Simulation summary

## Re2Co21B6 [No. 225]
r²SCAN results
volume per atom: 9.6 Å³/atom
measured: volume 10.02 Å³/atom (diffraction)

## Rb2SiTe5 [No. 140]
r²SCAN results
volume per atom: 37.2 Å³/atom

## NiAs-type CuSn
r²SCAN results
volume per atom: 18.6 Å³/atom
measured: volume 19.33 Å³/atom (diffraction)

## ordered Mg0.8Zn0.2S [No. 119]
r²SCAN results
volume per atom: 22.0 Å³/atom